Ti4TcPtB2 in I4/mcm, no. 140 by r2SCAN → energy of formation -0.84 eV per atom
ScNbC2 in P6_3/mmc, no. 194 by r2SCAN → net moment 0.00 μB per atom
LuNiSi in P-62m, no. 189 by r2SCAN → energy of formation -0.76 eV per atom
Li2TlAgF6 in R-3, no. 148 by r2SCAN → volume 15.2 Å³ per atom
Sn2ClF7 in P-4m2 by r2SCAN+rVV10 → density 4.04 g/cm³, energy above competing phases 25 meV/atom, cohesive energy 3.92 eV/atom
Cu3Au-type Ni3Sn by r2SCAN → energy of formation -0.13 eV per atom [measured: Ni3Sn (P63/mmc): formation enthalpy -0.243 eV per atom]
Na2Ga4O7 in P-3, no. 147 by r2SCAN → calculated band gap 3.30 eV
Li3MoCl6 in Cm, no. 8, metal: Li, role: anode by r2SCAN+D4 → mean voltage with Li down to 0.05 V 2.56 V, capacity for Li down to 0.05 V 244 mAh/g, change of volume with Li down to 0.05 V 6 %